Computed values

Calculations on tetragonal NdCuIn3 (I4mm, tetragonal) with HSE06 yield a mean atomic volume of 23.4 Å^3/atom.
With r2SCAN, we obtain for L12 Ni3Fe (Pm-3m) (+3% biaxial strain in the (111) plane) a mean atomic volume of 11.3 Å^3/atom. When unstrained Ni3Fe (Pm-3m) is measured, the volume is 11.14 Å³/atom (diffraction).
With PBEsol, we obtain for orthorhombic YNiAl3 (Pnma, orthorhombic) (ε_[010] = +1.5%, uniaxial) a mean atomic volume of 17.3 Å^3/atom.
Calculations on rhombohedral LaHgSbS (R-3m, rhombohedral) with MACE-MPA-0 (machine-learned potential) yield a mean atomic volume of 29.0 Å^3/atom.
Calculations on In4AlP3SbAs (Cm) (P1 order with 67% unlike pairs) with PBEsol yield a mean atomic volume of 26.5 Å^3/atom.
With r²SCAN+SOC, we obtain for hexagonal Pt2Ga (P6_3/mmc, hexagonal) a mean atomic volume of 15.0 Å^3/atom. Measurements on Pt2Ga (Pmma) find a volume of 14.67 Å³/atom (diffraction).
Calculations on A15 Mo3Pt (Pm-3n, cubic) (at 5 GPa) with r2SCAN yield a mean atomic volume of 15.3 Å^3/atom. In experiments on Mo3Pt (Pm-3n) at ambient pressure, the volume is 15.50 Å³/atom (diffraction).
Calculations on MnP-type ruthenium monophosphide with r2SCAN yield a mean atomic volume of 13.5 Å^3/atom.
Calculations on TaRu4Al3 (P4/mmm) with AM05 yield a mean atomic volume of 13.8 Å^3/atom.
Calculations on tetragonal Ca4Sn3O10 (I4/mmm, tetragonal) with SevenNet-0 (machine-learned potential) yield a mean atomic volume of 13.7 Å^3/atom.
With PBEsol, we obtain for Ti5C2N3 (Immm) a mean atomic volume of 9.5 Å^3/atom.
Calculations on monoclinic ordered Hf0.5Ti0.5Te2 (P2/c, monoclinic) with rVV10 yield a mean atomic volume of 29.7 Å^3/atom.